Simulation summary

r2SCAN+rVV10 predicts that KMnO2 in C2/m has a theoretical min. direct gap of 2.38 eV.
hybrid DFT (HSE06) gives Pb2Bi2Se5 in #164 a theoretical min. direct gap of 0.92 eV.
hybrid DFT (HSE06) predicts that CsAs in P21/c has a theoretical min. direct gap of 1.24 eV.
hybrid DFT (HSE06) gives delafossite AgTaN2 a theoretical min. direct gap of 2.09 eV.
DFT (r2SCAN) gives BeZnSi2As4 in #121 a theoretical min. direct gap of 0.96 eV.
hybrid DFT (HSE06) gives CsScS2 in P63/mmc a theoretical min. direct gap of 3.59 eV.
hybrid DFT (HSE06) predicts that BeAl2Se4 in I-4 has a theoretical min. direct gap of 3.28 eV.
hybrid DFT (HSE06) gives HoLuO3 in #155 (remark: 4f levels left out) a theoretical min. direct gap of 5.83 eV.
hybrid DFT (HSE06) gives PNCl2 in P41 a theoretical min. direct gap of 6.00 eV.
DFT-PBE gives RbTaF6 in P312 a theoretical min. direct gap of 6.56 eV.
hybrid DFT (HSE06) predicts that K3Na2Se4I in #166 has a theoretical min. direct gap of 1.77 eV.
hybrid DFT (HSE06) gives ScHf3N5 in #8 a theoretical min. direct gap of 2.62 eV.
r2SCAN+D4 predicts that HS2O3Cl3 in P-1 has a theoretical min. direct gap of 2.49 eV.
hybrid DFT (HSE06) gives CaLu2O2F4 in #2 a theoretical min. direct gap of 6.23 eV, a crystal density of 7.66 g cm⁻³ and a decomposition energy (negative if stable) of 150 meV/atom.
hybrid DFT (HSE06) predicts that Na2ThF6 in #189 has a theoretical min. direct gap of 9.10 eV, a crystal density of 5.43 g cm⁻³ and a decomposition energy (negative if stable) of -23 meV/atom.
r2SCANh predicts that HfTi2O6 in #12 has a theoretical min. direct gap of 4.59 eV, a crystal density of 5.99 g cm⁻³ and a decomposition energy (negative if stable) of 60 meV/atom.
hybrid DFT (HSE06) gives CsKPt2Te4 in Cm a theoretical min. direct gap of 1.49 eV.
DFT (r2SCAN) predicts that Li3IrO4 in #12 has a theoretical min. direct gap of 1.03 eV.
hybrid DFT (HSE06) predicts that Mg2ZnN2 in #194 has a theoretical min. direct gap of 1.48 eV and a crystal density of 3.88 g cm⁻³.
HSE06+D3 predicts that scandium oxyiodide (ScOI) in #59 has a theoretical min. direct gap of 3.39 eV, a crystal density of 4.72 g cm⁻³ and a decomposition energy (negative if stable) of 28 meV/atom.
r2SCAN+U gives Cs2FeO3 in #63 a theoretical min. direct gap of 0.59 eV.
hybrid DFT (HSE06) predicts that RuSn in #198 has a theoretical min. direct gap of 0.53 eV.
hybrid DFT (HSE06) gives Cs2SnI2Cl2 in #139 a theoretical min. direct gap of 2.14 eV. Measurements on it find an optical gap of 2.62 eV.
hybrid DFT (HSE06) gives CsReF8 in P4/nmm a theoretical min. direct gap of 3.71 eV.
HSE06+D3 predicts that As2Se2S in Pmn21 has a theoretical min. direct gap of 1.17 eV, a crystal density of 4.76 g cm⁻³ and a decomposition energy (negative if stable) of 57 meV/atom.
DFT (r2SCAN) predicts that Mg2NbNi3As3 in Imm2 has a theoretical min. direct gap of 0.81 eV.
hybrid DFT (HSE06) predicts that silicon diphosphate (SiP2O7) in #148 has a theoretical min. direct gap of 8.71 eV.
hybrid DFT (HSE06) gives Cu2HfCl4F2 in Fmmm a theoretical min. direct gap of 2.10 eV.
DFT (r2SCAN) predicts that LiSbS2 in #62 has a theoretical min. direct gap of 1.92 eV.
HSEsol gives double perovskite Ba2CaTeO6 a theoretical min. direct gap of 5.55 eV, a crystal density of 6.21 g cm⁻³ and a decomposition energy (negative if stable) of -97 meV/atom. As measured, Ba2CaTeO6 (Fm-3m) has a density of 6.04 g/cm³ (perovskite-type, X-ray density).
hybrid DFT (HSE06) predicts that NiMnO(PO4) in #15 has a theoretical min. direct gap of 2.39 eV and a crystal density of 4.35 g cm⁻³.
r2SCAN+rVV10 gives RbNiIO6 in #149 a theoretical min. direct gap of 1.78 eV.